First-principles data

Formula, Space group, Case, Theory, Remark, Result, lab value
SnCdTe2, P3m1, -, r²SCAN+rVV10, -, lattice constant a 4.485 Å; lattice constant c 16.89 Å; density 5.489 g/cm³; mean distance to the nearest neighbour 2.837 Å; shortest distance from Te to its first shell of neighbours 2.723 Å; longest distance from Te to its first shell of neighbours 2.983 Å, -
CdMgSSe, R3m, +0.75% biaxial strain in the (0001) plane, DFT (r2SCAN), -, lattice constant a 4.207 Å; lattice constant c 40.64 Å; density 3.963 g/cm³; mean distance to the nearest neighbour 2.522 Å; shortest distance from Cd to its first shell of neighbours 2.562 Å; longest distance from Cd to its first shell of neighbours 2.651 Å, -
rhombohedral PbBrI, R3̄m, pressurized to 2 GPa, HSE06+D3, -, lattice constant a 4.422 Å; lattice constant c 38.18 Å; density 6.381 g/cm³; mean distance to the nearest neighbour 3.100 Å; shortest distance from I to its first shell of neighbours 3.183 Å; longest distance from I to its first shell of neighbours 3.183 Å, -
rhombohedral PtSe₂, R3̄m, pressurized to 2 GPa, r²SCAN+D3(BJ), -, lattice constant a 3.670 Å; lattice constant c 16.58 Å; density 9.092 g/cm³; mean distance to the nearest neighbour 2.499 Å; shortest distance from Se to its first shell of neighbours 2.499 Å; longest distance from Se to its first shell of neighbours 2.499 Å, PtSe2 (P-3m1) at ambient pressure: density 9.53 g/cm³
hexagonal Ca₃PtAl₃Sn₂, P6̄2m, -, DFT (r2SCAN), -, lattice constant a 7.277 Å; lattice constant c 4.419 Å; density 5.192 g/cm³; mean distance to the nearest neighbour 2.857 Å, -
orthorhombic RbNa₂H₃, Immm, -, DFT (r2SCAN), -, lattice constant a 3.874 Å; lattice constant b 4.753 Å; lattice constant c 11.95 Å; density 2.029 g/cm³; mean distance to the nearest neighbour 2.412 Å; mean distance from Na to its 5 nearest neighbours 2.331 Å, -
layered hexagonal MgMoN₂, -, -, DFT (r2SCAN), -, lattice constant a 2.911 Å; lattice constant c 10.52 Å; density 6.379 g/cm³; mean distance to the nearest neighbour 2.127 Å; shortest distance from N to its first shell of neighbours 2.120 Å; longest distance from N to its first shell of neighbours 2.148 Å, "a = 2.911, c = 10.55 Å (298 K, diffraction)"
trigonal GeSe₂, P3̄m1, -, DFT (PBEsol), -, lattice constant a 3.574 Å; lattice constant c 6.116 Å; density 5.659 g/cm³; mean distance to the nearest neighbour 2.558 Å; mean distance from Se to its 6 nearest neighbours 3.066 Å, GeSe2 (orthorhombic): density 4.345 g/cm³
monoclinic Pb₂HgSn₃Se₆, C2/m, -2% [010] uniaxial strain, DFT (r2SCAN), -, lattice constant a 18.57 Å; lattice constant b 4.246 Å; lattice constant c 8.823 Å; density 7.159 g/cm³; mean distance to the nearest neighbour 2.813 Å; shortest distance from Sn to its first shell of neighbours 2.723 Å, -
hexagonal LiVTe₂, P6₃/mmc, biaxially strained by +1% in the (0001) plane, hybrid DFT (HSE06), -, lattice constant a 3.686 Å; lattice constant c 14.51 Å; density 6.093 g/cm³; mean distance to the nearest neighbour 2.747 Å; shortest distance from Te to its first shell of neighbours 2.695 Å; longest distance from Te to its first shell of neighbours 2.901 Å, -
orthorhombic ordered Sc₀.₅In₀.₅N, Pmmn, -3% [001] uniaxial strain, DFT (r2SCAN), -, lattice constant a 3.270 Å; lattice constant b 4.650 Å; lattice constant c 6.255 Å; density 6.558 g/cm³; mean distance to the nearest neighbour 2.239 Å; shortest distance from Sc to its first shell of neighbours 2.207 Å, -
trigonal ZrVI₆, P3̄1m, -, r²SCAN+D3(BJ), not the ground state, lattice constant a 7.213 Å; lattice constant c 6.745 Å; density 4.937 g/cm³; mean distance to the nearest neighbour 2.835 Å; shortest distance from Zr to its first shell of neighbours 2.863 Å; longest distance from Zr to its first shell of neighbours 2.863 Å, -
rhombohedral Li₃NbS₃Te, R3m, -, DFT (r2SCAN), -, lattice constant a 9.027 Å; lattice constant c 10.04 Å; density 2.372 g/cm³; mean distance to the nearest neighbour 2.390 Å; shortest distance from Te to its first shell of neighbours 2.618 Å; longest distance from Te to its first shell of neighbours 2.909 Å, -
trigonal GaAl₂PAs₂, P3m1, -, DFT (r2SCAN), -, lattice constant a 3.963 Å; lattice constant c 9.702 Å; density 3.831 g/cm³; mean distance to the nearest neighbour 2.412 Å; shortest distance from Ga to its first shell of neighbours 2.439 Å; longest distance from Ga to its first shell of neighbours 2.451 Å, -
orthorhombic Cd₂ZnSe₃, Imm2, -, DFT (r2SCAN), -, lattice constant a 4.203 Å; lattice constant b 12.67 Å; lattice constant c 6.004 Å; density 5.475 g/cm³; mean distance to the nearest neighbour 2.522 Å; mean distance from Cd to its 4 nearest neighbours 2.649 Å, -
orthorhombic SiO₂, C222₁, -, DFT (r2SCAN), -, lattice constant a 4.937 Å; lattice constant b 8.820 Å; lattice constant c 8.216 Å; density 2.231 g/cm³; mean distance to the nearest neighbour 1.607 Å; shortest distance from O to its first shell of neighbours 1.602 Å, "a = 5.034, b = 8.755, c = 8.212 Å (diffraction, on the paper's own axes), density 2.26 g/cm³ (α-tridymite)"